Simulation summary

When SmPt3Ge (samarium platinum germanide) (P4/nmm, #129) is calculated with r²SCAN, the bulk elastic modulus is 165 GPa. When CsSr3Nb8O16 (P-1) is calculated with r²SCAN, the bulk elastic modulus is 136 GPa. We ran r2SCAN+rVV10 on SnV2I6 (P-3m1) and found that its bulk elastic modulus is 19 GPa. When TiRuIrGa intermetallic (F-43m, #216) is calculated with r²SCAN, the bulk elastic modulus is 249 GPa. When Ca2AcPI4 (P3m1, #156) is calculated with r²SCAN, the bulk elastic modulus is 12 GPa. We ran r²SCAN on Al2Ge3O9 (P321, #150) and found that its bulk elastic modulus is 110 GPa. We ran r²SCAN on Sr3Rh8O16 (strontium rhodium oxide) (Pmm2, #25) and found that its bulk elastic modulus is 104 GPa. We ran r²SCAN on Ga4BN5 (P-4m2, #115) and found that its bulk elastic modulus is 175 GPa. When Nb2WB2 (P4/mbm) is calculated with r²SCAN, the bulk elastic modulus is 286 GPa. When VSb2I2 (R-3m, #166) is calculated with r2SCAN+rVV10, the bulk elastic modulus is 20 GPa. We ran r²SCAN on Ta3Ru8Sn5 intermetallic (C2/m, #12) and found that its bulk elastic modulus is 187 GPa. We ran r²SCAN on Mg3CdO4 (I4/mmm) and found that its bulk elastic modulus is 160 GPa. We ran r²SCAN on MnCo2Pt3 intermetallic (Cmmm, #65) and found that its bulk elastic modulus is 196 GPa. When Ca9Fe2N8 (C2/m) is calculated with r²SCAN, the bulk elastic modulus is 57 GPa. We ran r2SCAN+rVV10 on B3AsO6 (P212121, #19) and found that its bulk elastic modulus is 13 GPa. We ran r²SCAN on Tm2O2Te (I4/mmm, #139) and found that its bulk elastic modulus is 93 GPa. When 6H hexagonal perovskite BaGeO3 is calculated with r²SCAN, the bulk elastic modulus is 156 GPa. When MgFe17Zn8 intermetallic (P4/m, #83) is calculated with r²SCAN, the bulk elastic modulus is 132 GPa. When Mn2Fe3Sb4 (P42/m) is calculated with GGA-PBEsol, the bulk elastic modulus is 79 GPa. We ran r²SCAN on Li8Hf7N12 (lithium hafnium nitride) (C2/m, #12) and found that its bulk elastic modulus is 162 GPa. We ran r²SCAN on RaSnO3 (P63/mmc) and found that its bulk elastic modulus is 114 GPa. We ran r²SCAN on BaCaCo2Si2 (barium calcium cobalt silicide) (Pmma, #51) and found that its bulk elastic modulus is 31 GPa. We ran r²SCAN on Nb2Se3 (niobium selenide) (P21/m, #11) and found that its bulk elastic modulus is 71 GPa. When PbNi2SnO6 (R3) is calculated with r2SCAN+U, the bulk elastic modulus is 172 GPa. We ran r²SCAN on CsCu2VTe4 (cesium copper vanadium telluride) (Pma2, #28) and found that its bulk elastic modulus is 16 GPa. We ran r²SCAN on Ta3NbNi2 (Fmm2) and found that its bulk elastic modulus is 225 GPa. We ran r²SCAN on HfTiO4 (hafnium titanium oxide) (I41/amd, #141) and found that its bulk elastic modulus is 212 GPa. Experiment gives HfTiO4 (columbite-type (alpha-PbO2), disordered cations, Pbcn) a bulk modulus of 147 GPa (ceramic, 300 K, high-pressure x-ray diffraction). We ran r2SCAN+rVV10 on In8Al4SbAs11 (Pm, #6) and found that its bulk elastic modulus is 64 GPa. When Ti3BN (Cmcm, #63) is calculated with GGA-PBEsol, the bulk elastic modulus is 214 GPa. When BaO (barium oxide) (F-43m, #216) is calculated with r2SCAN+rVV10, the bulk elastic modulus is 54 GPa. In the lab, BaO (Fm-3m) shows a bulk modulus of 74.06 GPa (298 K, isothermal). We ran r2SCAN+rVV10 on Ba5B18 (barium boride) (P4/mmm, #123) and found that its bulk elastic modulus is 65 GPa. We ran r2SCAN+U on Mg9MnO10 (magnesium manganese oxide) (Cmmm, #65) and found that its bulk elastic modulus is 165 GPa.